Formula & Space group & Functional & Result & measured \\
\hline
KMgP$_3$O$_9$ & #146 & hybrid DFT (HSE06) & calculated direct band gap 7.55 eV; calculated band gap including spin-orbit coupling 7.51 eV & - \\
Ba$_2$CrSe$_3$ (barium chromium selenide) & #62 & hybrid DFT (HSE06) & calculated direct band gap 1.31 eV & - \\
MnPaSe$_3$ (manganese protactinium selenide) & #63 & hybrid DFT (HSE06) & calculated direct band gap 1.25 eV & - \\
Sr$_3$YFeO$_6$ (strontium yttrium iron oxide) & #167 & hybrid DFT (HSE06) & calculated direct band gap 3.42 eV & - \\
CrTiVSe$_4$ (chromium titanium vanadium selenide) & #8 & hybrid DFT (HSE06) & calculated direct band gap 1.38 eV & - \\
CsInTe$_2$ (cesium indium telluride) & #15 & r²SCAN+rVV10 & calculated direct band gap 1.91 eV; calculated band gap including spin-orbit coupling 1.70 eV & CsInTe2 (I4/mcm): band gap = 2.16 eV \\
Sr2MnRuO6 & I4/m & hybrid DFT (HSE06) & calculated direct band gap 0.91 eV & - \\
RbKZnH4 & Cmcm & hybrid DFT (HSE06) & calculated direct band gap 4.49 eV; calculated band gap including spin-orbit coupling 4.30 eV & - \\
FrAmTe$_4$ (francium americium telluride) & #125 & hybrid DFT (HSE06) & calculated direct band gap 0.33 eV & - \\
Li$_2$Cu$_2$ZrSe$_4$ (lithium copper zirconium selenide) & #12 & hybrid DFT (HSE06) & calculated direct band gap 0.60 eV; calculated band gap including spin-orbit coupling 0.55 eV; calculated min. direct gap (incl. SOC) 0.55 eV & - \\
CdCl2-type CoCl$_2$ & - & hybrid DFT (HSE06) & calculated direct band gap 4.25 eV & optical gap = 3.35 eV (single crystal, charge-transfer absorption edge) \\
SnHgCu$_2$Te$_2$Se$_2$ & C2 & hybrid DFT (HSE06) & calculated direct band gap 0.37 eV; calculated band gap including spin-orbit coupling 0.24 eV; calculated min. direct gap (incl. SOC) 0.24 eV & - \\